With r²SCAN+rVV10, we obtain for tetragonal Fe2SrP2 (I4/mmm, No. 139) a magnetic moment of 0.00 μB/atom.
Calculations on rhombohedral AgCdN3O6 (R3, No. 146) with r2SCAN meta-GGA yield a magnetic moment of 0.00 μB/atom.
Calculations on tetragonal YCeN2 (I4_1/amd, No. 141) with r2SCAN meta-GGA (remark: the magnetic order is undecided) yield a largest atomic moment of 0.51 μB, a magnetisation of 0.00 T, a size of the spin polarisation at Fermi level of 0.0 % and a lead of parallel spins over the best other order of -1 meV per magnetic atom.
With r²SCAN+rVV10 with independent particles and HSE06's gap, we obtain for Ba2SbCl (R-3m) an electronic permittivity by independent particles of 6.43, a spread of the onset of absorption between polarisations of 0.21 eV and an absorption coefficient at 589 nm of 11.64 per μm.
Calculations on orthorhombic IrAcB (Cmce, No. 64) with DFT (PBE) yield a volume of 20.5 Å³/atom.
With r2SCAN meta-GGA, we obtain for cubic Au2Ca (Fd-3m, No. 227) a volume of 21.2 Å³/atom. In experiments on Au2Ca (Imma), the volume is 21.88 Å³/atom (diffraction).
Calculations on Ti2NbSi (I-4) with DFT (PBEsol) yield a lowest plasma frequency of any direction of 1.20 eV, a highest plasma frequency of any direction of 1.38 eV, a root-mean-square Fermi velocity of 1.21 10⁵ m/s, a resistivity times mean free path of 42.7 10⁻¹⁶ Ω m², a resistivity times mean free path, along the best axis of 33.6 10⁻¹⁶ Ω m² and a resistivity times mean free path, along the worst axis of 49.3 10⁻¹⁶ Ω m².
With r2SCAN meta-GGA, we obtain for Rb2W4O13 (Cmm2) a magnetic moment of 0.00 μB/atom.
Calculations on monoclinic Ba2SiTe4 (P2_1/m, No. 11) with r2SCAN meta-GGA yield a formation energy of -1.25 eV/atom.
Calculations on monoclinic NeHg2SbF6 (P2/m, No. 10) with r²SCAN+rVV10 yield a calculated band gap of 0.00 eV.
Calculations on monoclinic Ga2GeO5 (C2/m, No. 12) (compare: mixture) with RPBE yield a volume in RPBE of 12.43 Å³ per atom and a formation energy in RPBE of -1.566 eV per atom.
Calculations on Sn2P2S6 (R-3) with HSE06 hybrid DFT yield a calculated band gap of 2.09 eV.
With GW (G0W0@r²SCAN), we obtain for α-Ta2SrO6 a calculated band gap of 5.28 eV. Experiment gives it a band gap of 4.4 eV (orthorhombic).
Calculations on alpha-GeSe (Pnma) with optB86b-vdW yield a formation energy of -0.24 eV/atom. When it is measured, the formation enthalpy is -50.3 kJ/mol (298.15 K).
Calculations on ScNi (Pm-3m) (wavelength: 555, thickness: 10) with PBEsol, for the best-conducting or the mean polarisation (remark: above a zero of ε1 at 1.94 eV that is too damped to count) yield an energy of the lowest plasmon for the best-conducting or the mean polarisation of 12.91 eV.
With r2SCAN meta-GGA, we obtain for rhombohedral TaSn2AlO6 (R3m, No. 160) an electron effective mass of 0.71 m_e.
Calculations on BaAu2Bi2 (P21/m) with DFT (PBE) yield a density of 10.62 g/cm³, an energy above competing phases of -28 meV/atom, a cohesive energy of 3.14 eV/atom and a states at Fermi level of 0.39 per eV per atom.
Calculations on hexagonal Nb2Zr3Si3C (P6_3/mcm, No. 193) with PBEsol, Reuss's bound at 300 K yield a Reuss bulk modulus at 300 K by PBEsol of 177 GPa.
Calculations on rhombohedral AlScCO (R-3m, No. 166) with r²SCAN+rVV10 yield a formation energy of -1.95 eV/atom.
With HSE06 hybrid DFT, we obtain for orthorhombic CdSr2Sb2 (Cmc2_1, No. 36) a volume of 34.1 Å³/atom.
Calculations on Lu3Ge2F17 (P-1) with r2SCAN meta-GGA yield a magnetic moment of 0.00 μB/atom.
Calculations on rhombohedral VLiO3 (R3c, No. 161) (gap: own, wavelength: 589, thickness: 500) with r²SCAN with independent particles and r²SCAN's gap yield an electronic permittivity by independent particles of 6.54.
Calculations on tetragonal Bi2Pb5O4F8 (I4/mmm, No. 139) with r²SCAN+rVV10 yield a static dielectric constant of 37.5.
Calculations on monoclinic ZrHg3Te2Br6 (C2/m, No. 12) (non-spin-polarized) with r²SCAN+rVV10 yield a formation energy of -0.91 eV/atom.
With r²SCAN+rVV10, we obtain for orthorhombic ScHgKSe3 (Cmcm, No. 63) a static dielectric constant of 26.9.
Calculations on cubic InHo3 (Pm-3m, No. 221) with r2SCAN meta-GGA (remark: 4f moments left out) yield a magnetic moment of 0.36 μB/atom.
With HSE06 hybrid DFT, we obtain for orthorhombic CdNaSb (Pnma, No. 62) a calculated band gap of 0.62 eV.
With Boltzmann transport in two models of scattering (r²SCAN's bands fitted to HSE06's, with spin-orbit coupling), we obtain for hexagonal CuSrSb (P6_3/mmc, No. 194) (temperature: 600, bands: hse06, doping: 20) a two-signed Seebeck coefficient at 600 K of 0 μV/K.
With r2SCAN meta-GGA, we obtain for tetragonal Al2Ga2Li (I4/mmm, No. 139) a share of sunlight that a flat surface absorbs of 20 %, a plasmonic quality −ε1/ε2 at 250 nm of 4.55, a reflectance at 250 nm of 88 %, a transmittance of daylight through a film 10 nm thick of 10 % and a contrast of the reflectance between polarisations at 250 nm of 3 points.
Calculations on NaBaBiCl6 (P312) with r²SCAN+rVV10 yield a formation energy of -2.00 eV/atom.
Calculations on orthorhombic Li2SiO3 (Cmc2_1, No. 36) with r2SCAN meta-GGA yield a density-of-states mass of the electrons of 0.56 mₑ, an electron mass in the lightest direction of 0.52 mₑ, an electron mass in the heaviest direction of 0.63 mₑ, an electrons' distance to the next band at their edge of 3.50 eV, a density-of-states mass of the holes of 4.79 mₑ and a hole mass in the lightest direction of 2.18 mₑ.
Calculations on orthorhombic Hf2LiN3 (Cmcm, No. 63) with r2SCAN meta-GGA (remark: or more) yield a hole mass in the heaviest direction of 50 mₑ.